Simulation summary

Calculations on Mg2YAs2 (P-3m1, #164) with SOGGA yield a volume of 22 Å³/atom.
Calculations on Mg3Sc2Rh (P4/mmm, #123) with LDA yield a volume of 20 Å³/atom.
Calculations on AlB2-type scandium diboride (P6/mmm, #191) with PET-OMat-S (machine-learned potential) yield a volume of 10 Å³/atom. Measurements on ScB2 (P6/mmm) find a volume of 10.08 Å³/atom (diffraction).
With revTPSS, we obtain for SnB2TiO6 (R-3, #148) a volume of 11 Å³/atom.
Calculations on FeZn (Pm-3m, #221) with HSE06 yield a volume of 14 Å³/atom.
Calculations on Ti2Ga (P6_3/mmc, #194) with r²SCAN yield a volume of 16 Å³/atom. As measured, it has a volume of 16.15 Å³/atom (diffraction).
Calculations on GeS2 (Ibam) with MACE-MPA-0+D3(BJ) (machine-learned potential) yield a volume of 25 Å³/atom. In experiments on GeS2 (I-42d), the volume is 22.88 Å³/atom (diffraction).
With rMS-RPBEl, we obtain for L12 TaIr3 (under 8 GPa) a volume of 14 Å³/atom. Experimentally, TaIr3 (Pm-3m) at ambient pressure has a volume of 14.70 Å³/atom (diffraction).
Calculations on BaLa2SnO6 (R3, #146) with LDA yield a volume of 16 Å³/atom.
With PBEsol, we obtain for In4SbN3 (Pm-3m) a volume of 17 Å³/atom.
Calculations on BaCu2GeS4 (P3121) with r²SCAN yield a volume of 22 Å³/atom. Measurements on BaCu2GeS4 (P31) find a volume of 21.65 Å³/atom (diffraction).
With r2SCAN+D3(BJ), we obtain for lanthanum orthoantimonate (I4_1/a, #88) a volume of 14 Å³/atom.